First-principles data

PBEsol run on ruthenium germanide RuGe in Pm-3m, no. 221, (1 1 0) surface, 8.5 Å film finished: surface energy per unit area = 1.59 J/m2
rSCAN run on magnesium lead selenide MgPb3Se4 in R-3m, no. 166, neutral vacancy on the lead sublattice (VPb) (site 2 of 2), 32-atom cell, from the pure elements (remark: doubtful: it includes the strain energy of another functional's geometry) finished: defect formation enthalpy ΔHf = 2.37 eV
r²SCAN run on beta-tin nitride finished: electron effective mass = 0.11 mₑ
RPBE run on RuO2 in Pa-3, (001) surface, 9.6 Å film (remark: doubtful: it includes the strain energy of another functional's geometry) finished: surface energy per unit area = 1.28 J/m2
PBEsol run on beta-nickel(II) sulfide, neutral vacancy on the sulfur sublattice (VS), 30-atom cell finished: mean radial displacement of the defect's first coordination shell (positive outward) = 0.081 Å, maximum displacement of a host atom from its unrelaxed position = 0.137 Å
r²SCAN run on Ti2GeSiO8 in C2, neutral O vacancy (site 2 of 4), 24-atom cell finished: mean radial displacement of the defect's first coordination shell (positive outward) = -0.309 Å, maximum displacement of a host atom from its unrelaxed position = 0.566 Å
PET-OMat-S (machine-learned potential) run on rocksalt tin selenide in Fm-3m, no. 225 finished: volume = 27.8 Å^3/atom; vs measured: volume = 27.27 Å³/atom (diffraction)
PBE+D3(BJ) run on ordered WS1.5Se0.5 in Pmn21, no. 31, 2D sheet, 1 layer (remark: doubtful) finished: E_vac − E_VBM = 5.72 eV
MACE-MPA-0 (machine-learned potential) run on Zn2SO in P3m1 finished: volume = 15.9 Å^3/atom
PBEsol run on magnesium metagermanate in C2/m, no. 12 finished: aggregate shear-wave velocity VS = 4.008 km/s, Debye temperature from elastic wave velocities = 598.9 K; vs measured: MgGeO3 (ilmenite structure, R-3): transverse speed of sound = 4.21 km/s (polycrystal)
PBEsol run on sodium copper selenide NaCuSe in P4/nmm, no. 129, cadmium atom occupying a copper lattice site (CdCu), 1 in 8 finished: ΔE_sub = 0.90 eV
r²SCAN run on ScInGaAlO6 in R3, no. 146, neutral gallium on the scandium site (GaSc), 40-atom cell finished: calculated width of the largest electronic gap close to EF = 3.574 eV, calculated energy separation between the highest filled and lowest empty states = 3.574 eV